Computed values

According to r²SCAN+rVV10, tetragonal Dy2NiSb4 (space group P-4m2) has a fully quasi-harmonic mean linear thermal expansivity at T = 300 K computed with r2SCAN of 12.0 ×10⁻⁶ K⁻¹ and a degree of cancellation of the positive thermal expansivity contribution by negative-γ phonon modes at T = 300 K (r2SCAN meta-GGA) of 0.00 %. At the DFT-r2SCAN level, BiIrS (space group P213) shows a ρ_calc of 12.15 g cm⁻³, an energy above the lowest-energy combination of other phases of -29 meV/atom and an atomisation energy per atom of 4.44 eV/atom. Measurements on it find a density of 12.41 g/cm³ (pyrite type, 298 K, ordered, X-ray density). At the a learned potential, on slabs that it relaxed and DFT didn't level, orthorhombic Sc9Te2 (space group Cmc2_1) shows a Wulff-averaged surface energy from slabs optimized by a machine learning interatomic potential without DFT relaxation of 1.30 J/m2, a Wulff area fraction of the main facet family from slabs relaxed with a machine-learning potential but not with DFT of 19 %, a flatness of the Wulff construction from slabs optimized with a machine-learned interatomic potential and not with DFT of 1.11, a Wulff shape elongation (MLIP-relaxed slabs, no DFT relaxation) of 1.05 and a sphericity Ψ of the Wulff construction from slabs optimized with a machine-learned interatomic potential and not with DFT of 0.96. According to r²SCAN+rVV10, against HSE06's band edges, Na in an interstitial position (Na_{i}) in orthorhombic CFNSSn (space group Pnma) has a donor CTL below the CB minimum of 0.14 eV and a deepest defect level measured from the nearest band edge of 0.14 eV. At the r²SCAN, from the Fermi surface level, orthorhombic Co7Ni3 (space group Amm2) shows a mean plasma energy ħω_p of 6.22 eV. According to a search for surface states (r²SCAN), zinc telluride has a calculated band gap narrowing due to unoccupied surface states of 0.00 eV, a calculated band gap narrowing due to occupied surface states of 0.00 eV and a calculated energy range of the band gap covered by surface states of 0.00 eV. According to DFT-r2SCAN, the (100) face of rock-salt zirconium carbide has a work function of 4.10 eV. As measured, ZrC (Fm-3m) has a work function of 3.8 eV. At the r²SCAN+U level, La2FeGaO6 (space group P21/c) shows a ρ_calc of 6.88 g cm⁻³ and an energy above the lowest-energy combination of other phases of 11 meV/atom. At the DFT-r2SCAN level, triclinic Cu3Mo2O9 (space group P-1) shows a ρ_calc of 4.65 g cm⁻³, an energy above the lowest-energy combination of other phases of 2 meV/atom and an atomisation energy per atom of 4.99 eV/atom. According to DFT-r2SCAN, delta-dinickel silicide has a ΔE for the lowest-energy site swap of two unlike atoms of 2.48 eV. According to DFT-r2SCAN, triclinic O48RuSi15Zn16 (space group P1) has an E_f of -2.36 eV/atom. At the r²SCANh level, triclinic Ba24CrHf5O36 (space group P-1) shows a calculated E_gap of 2.01 eV. According to r²SCAN, against HSE06's band edges, a Mn-on-Al substitution (MnAl) in cubic AlGa7P8 (space group F-43m) has an E_A − E_V of 0.69 eV and a deepest defect level measured from the nearest band edge of 0.69 eV. At the DFT-HSE06 level, trigonal Cd2P2Sr (space group P-3m1) shows a calculated E_g (direct) of 1.48 eV. Experimentally, it has a band gap of 1.29 eV (a direct gap, at 298 K, by photoluminescence, on a powder). According to DFT-HSE06, Sr4Al6O12Se (space group I-43m) has a calculated E_g (direct) of 4.12 eV and a calculated band gap including spin-orbit coupling of 4.03 eV. According to DFT-r2SCAN, cubic GeMnV6 (space group Pm-3) has a ρ_calc of 6.87 g cm⁻³, an energy above the lowest-energy combination of other phases of 28 meV/atom, an atomisation energy per atom of 4.60 eV/atom and an electronic density of states at the Fermi level N(E_F) of 0.77 per eV per atom.